Calculated properties

Task: estimate the BLYP result for a WMoGe2Si2(100) slab (C2/m, #12) (slab thickness = 4.0 Å).
Answer: DOS near EF (about ±0.2 eV) 1.064 states/eV per atom

Task: estimate the HSE03 result for the (110) surface of chalcopyrite CuInS2 (I-42d) (3.9 Å film).
Answer: valence band maximum below the vacuum level 5.95 eV
Measurements on CuInS2 (I-42d) find an ionisation energy of 5.05 eV.

Q: What does DFT (PBE) give for a HfZr2N3(110) slab (I4/mmm, #139) (slab thickness = 6.9 Å)?
A: The DOS near EF (about ±0.2 eV) is 0.362 states/eV per atom.

Q: What does DFT (PBEsol) give for Te substituting for Cl (12-fold site) in orthorhombic BaCl2 (Pnma) (6.25% Te)?
A: The length of lattice vector a is 7.693 Å, the lattice constant b is 4.704 Å, the c-axis lattice parameter is 9.736 Å, the average nearest-neighbor distance at the 12-coordinate dopant site is 3.611 Å and the relative change in volume per atom is 3.448 %.

Task: estimate the PET-OMAD-S (machine-learned potential) result for Sc2GaAlSe6 (R3, #146).
Answer: arithmetic mean of the Voigt and Reuss shear moduli 27.23 GPa, VRH Young's modulus 72.49 GPa, C11 109.5 GPa, C12 53.89 GPa, C13 52.05 GPa and C33 108.8 GPa

Task: estimate the DFT (PBE) result for a N substitutional on O (N_O) (4-fold site) in fergusonite YNbO4 (doped with 6.25% nitrogen).
Answer: net μ_spin per cell 1 μB

Task: estimate the PET-OMAD-S (machine-learned potential) result for VTiTaC3 (I4mm, #107).
Answer: C44 136.0 GPa

Task: estimate the MACE-MPA-0 (machine-learned potential) result for Co3Al4 (C2/m).
Answer: cell volume per atom 14.4 Å3/atom

Q: What does DFT-LDA give for a MgZn2S3(11-20) slab (P3m1, #156) (slab thickness = 5.8 Å)?
A: The CBM depth below vacuum is 3.22 eV.

Q: What does DFT (PBEsol) give for a neutral La monovacancy (V_La) (site 3 of 3) in La5YO9 (R3, #146) (supercell size: 30 atoms)?
A: The mean outward relaxation of the nearest neighbours around the defect is 0.158 Å and the largest atomic shift in the host crystal is 0.264 Å.

Task: estimate the DFT (PBEsol) result for an In2AlNP2(11-20) slab (P3m1, #156) (slab thickness = 7.7 Å).
Answer: CBM depth below vacuum 4.45 eV

Q: What does DFT (PBEsol) give for an InPb(010) slab (C2/m, #12) (slab thickness = 13.7 Å)?
A: The DOS near EF (about ±0.2 eV) is 0.527 states/eV per atom.

Task: estimate the DFT (PBEsol) result for a RuRh(11-20) slab (P-6m2, #187) (slab thickness = 4.0 Å).
Answer: E_vac − EF 4.65 eV

Task: estimate the DFT-LDA result for an As substitutional on Sb (As_Sb) in Bi5Sb3 (R3m, #160) (on 1 of 12 sublattice sites).
Answer: ΔE_sub 0.12 eV

Task: estimate the HSE06 hybrid DFT result for Pb3Sn2Se2S3 (C2/m, #12) (remark: doubtful: it includes the strain energy of another functional's geometry).
Answer: energy of mixing ΔE_mix (reference states: Pb3Sn2S5 and Pb3Sn2Se5, both in space group C2/m) 6.042 meV atom⁻¹

Task: estimate the DFT (PBEsol) result for a F substitutional on O (F_O) (site 1 of 4) in MgO (R-3m, #166) (doped with 12.5% fluorine).
Answer: theoretical largest energy gap near the Fermi level 1.188 eV and theoretical gap between the highest occupied and lowest unoccupied levels 0.000 eV
Experiment gives undoped MgO (rock-salt, Fm-3m) a band gap of 7.8 eV (approximate).

Q: What does TPSS give for LuYO3 (C2/m, #12) (remark: doubtful: it includes the strain energy of another functional's geometry)?
A: The ΔEf is -3.63 eV per atom.

Task: estimate the HSE06@PBE result for SnGeBi2Sb2Te8 (C2/m, #12).
Answer: theoretical electronic band gap 0.42 eV

Task: estimate the DFT (PBE) result for a sheet of Ga6Te2Se3S.
Answer: ΔEf -0.52 eV per atom

Task: estimate the DFT (PBEsol) result for a monoclinic HfO2(010) slab (slab thickness = 7.7 Å).
Answer: average nearest-neighbor distance ⟨dNN⟩ 2.008 Å, extent of the slab's atomic coordinates along the surface normal 6.740 Å and smallest interatomic separation 1.913 Å

Task: estimate the DFT (PBEsol) result for a Cd2HgSeTe2(11-20) slab (P3m1, #156) (slab thickness = 9.0 Å).
Answer: valence band maximum below the vacuum level 5.25 eV

Task: estimate the DFT-LDA result for galena (PbS) (Fm-3m).
Answer: cell volume per atom 25.1 Å3/atom
When PbS (Fm-3m) is measured, the volume is 25.91 Å³/atom (150 K, diffraction).

Task: estimate the HSE06@PBE result for SrPbBr2I2 (C2/m).
Answer: theoretical electronic band gap 3.44 eV

Q: What does DFT (PBE) give for a LiMg2(10-10) slab (P-3m1, #164) (slab thickness = 10.9 Å)?
A: The DOS near EF (about ±0.2 eV) is 0.466 states/eV per atom.

Task: estimate the HSE06 hybrid DFT result for the (110) surface of zinc-blende HgSe (F-43m) (8.8 Å film).
Answer: theoretical minimum direct band gap 1.279 eV
In the lab, bulk HgSe (F-43m) shows a band gap of 0.0 eV (zero-gap material).

Q: What does PET-OMAD-S (machine-learned potential) give for CsRbSnBr6 (F-43m)?
A: The incompressibility is 11 GPa.

Q: What does DFT (PBEsol) give for a LiBiO3(11-20) slab (R-3c, #167) (slab thickness = 5.4 Å)?
A: The CBM depth below vacuum is 6.45 eV.

Q: What does DFT (PBEsol) give for FeCo2NiPd4 (Pm, #6)?
A: The mass density is 10.65 g cm⁻³, the average nearest-neighbor distance ⟨dNN⟩ is 2.553 Å, the length of lattice vector a is 5.279 Å, the lattice constant b is 2.643 Å, the c-axis lattice parameter is 7.352 Å and the conventional-cell β is 90.12 °.

Task: estimate the DFT (PBEsol) result for Sc3Al2InN6 (Cm, #8).
Answer: cell volume per atom 10.6 Å3/atom

Q: What does PET-OMat-S (machine-learned potential) give for a pyrite-type ZnSe2(110) slab (slab thickness = 6.6 Å)?
A: The E_surf is 0.32 J/m².

Q: What does HSE06 hybrid DFT give for a neutral As monovacancy (V_As) in In3P2As (P3m1, #156) (supercell size: 24 atoms) (remark: doubtful)?
A: The theoretical largest energy gap near the Fermi level is 0.421 eV, the net μ_spin per cell is 0.500 μB and the largest local spin magnetic moment μ_spin is 0.059 μB.

Task: estimate the PET-OMAD-S (machine-learned potential) result for Ta2PdS6 (C2/m) (remark: doubtful: it includes the strain energy of another functional's geometry).
Answer: ΔEf -0.91 eV per atom